DFT-PBE gives WC-type niobium(III) nitride ((10-10)-plane biaxial strain: -2.4%) a volume of 10.6 Å³/atom. Experiment gives unstrained NbN (P-6m2) a volume of 10.44 Å³/atom (diffraction).
LAK predicts that tetragonal Mn3Rh3Sn2 (P4mm) (remark: doubtful) has a volume of 17.0 Å³/atom.
vdW-DF predicts that tetragonal In2AsN (P-4m2) ((001)-plane biaxial strain: -2%) has a volume of 23.3 Å³/atom.
DFT (LDA) gives zinc-blende CdS (F-43m) (+3% biaxial strain in the (001) plane) a volume of 24.4 Å³/atom. When unstrained CdS (F-43m) is measured, the volume is 24.81 Å³/atom (diffraction).
DFT-PBEsol predicts that rhombohedral Cd5S3Se2 (R3m) has a volume of 26.1 Å³/atom.
PBE+D3 gives SnSi4C5 (I-4) a volume of 11.4 Å³/atom.
GFN1-xTB (tight binding) predicts that rhombohedral InGa3P4 (R3m) has a volume of 23.2 Å³/atom.
DFT (LDA) predicts that AlB2-type yttrium diboride ((0001)-plane biaxial strain: +2%) has a volume of 11.9 Å³/atom. Measurements on unstrained YB2 (P6/mmm) find a volume of 11.98 Å³/atom (diffraction).
DFT-PBE predicts that tetragonal LaBiAl2O6 (P4/nbm) has a volume of 11.1 Å³/atom.
DFT-r2SCAN gives Zr3Sn (Fm-3m) (+3% uniaxial strain along [111]) a volume of 22.4 Å³/atom. As measured, unstrained Zr3Sn (Pm-3n) has a volume of 22.31 Å³/atom (diffraction).
Stillinger-Weber (force field) gives orthorhombic Cd2HgSTe2 (Imm2) (uniaxial strain ε = -1.6% along [001]) a volume of 30.5 Å³/atom.
DFT-PBEsol predicts that trigonal Al2Pb (P-3m1) has a volume of 21.9 Å³/atom.
r2SCAN+rVV10 predicts that orthorhombic tin(II) oxide (SnO) (Pmn2_1) has a volume of 18.9 Å³/atom. When SnO (P4/nmm) is measured, the volume is 18.13 Å³/atom (296 K, diffraction).
SevenNet-l3i5 (machine-learned potential) predicts that monoclinic FeCoNi2B4 (Pm) has a volume of 8.0 Å³/atom.
DFT-PBE predicts that orthorhombic Tm2Ni3Ge5 (Ibam) has a volume of 16.4 Å³/atom.
Tersoff (force field) predicts that orthorhombic SiGe (Imm2) has a volume of 21.3 Å³/atom.
SevenNet-l3i5+D3(BJ) (machine-learned potential) gives Cu2GaAlO4 (P-3m1) a volume of 10.5 Å³/atom.
DFT-PBE predicts that tetragonal CaOsO2Te (P4/mmm) has a volume of 18.5 Å³/atom.
DFT-PBEsol predicts that NbMoN2 (P-3m1) (+2% biaxial strain in the (10-10) plane) has a volume of 10.4 Å³/atom.
optB88-vdW gives tetragonal Ba2HfO4 (I4/mmm) a volume of 16.9 Å³/atom.
PBE+rVV10L predicts that trigonal tellurium (uniaxial strain ε = +3.6% along [0001]) has a volume of 33.5 Å³/atom. In experiments on unstrained Te (P3121), the volume is 33.94 Å³/atom (diffraction).
DFT-PBE gives monoclinic YLuSi2O7 (C2/m) a volume of 13.0 Å³/atom.
DFT-PBEsol gives Pd4Au3Ag2Sn3 (P-3m1) (+2.4% biaxial strain in the (11-20) plane) a volume of 17.5 Å³/atom.
PET-OMAD-S+D3(BJ) (machine-learned potential) gives rhombohedral dibismuth tritelluride (Bi2Te3) (R-3m) a volume of 31.5 Å³/atom. When it is measured, the volume is 33.95 Å³/atom (diffraction).